Computed values

vdW-DF3-opt2 predicts that C15 Zn2Zr has a spin moment of Zr of 0.48 μB.

HSE06+D3 predicts that hexagonal Cl3Zr (space group P63/mcm, #193) has a spin moment of Zr of 0.25 μB.

vdW-DF3-opt2 gives tetragonal Au2Zr (space group I4/mmm, #139) a spin moment of Zr of 0.00 μB.

r²SCANh predicts that C15 Co2Zr has a spin moment of Zr of 0.53 μB and a spin moment of Co of 1.60 μB.

r²SCAN0 predicts that B2 ZrCo (space group Pm-3m) has a spin moment of Zr of 0.42 μB and a spin moment of Co of 1.89 μB.

RPBE predicts that L12 AlZr3 has a spin moment of Zr of 0.00 μB.

GGA-PBEsol gives tetragonal CoZr2 (space group I4/mcm, #140) a spin moment of Zr of 0.00 μB and a spin moment of Co of 0.00 μB.

rev-vdW-DF2 gives C15 Fe2Zr a spin moment of Zr of 0.36 μB and a spin moment of Fe of 1.81 μB. As measured, Fe2Zr (Fd-3m) has an ordered moment of 0.32 μB (for Zr, opposite to the moments of iron, at 4.2 K, by polarised neutron diffraction, on a single crystal) and an ordered moment of 2.11 μB (for Fe, leaving out a diffuse negative magnetisation, at 4.2 K, by polarised neutron diffraction, on a single crystal).

r²SCAN0 predicts that AuBe5-type Ni5Zr (space group F-43m, #216) has a spin moment of Zr of 0.13 μB and a spin moment of Ni of 1.17 μB.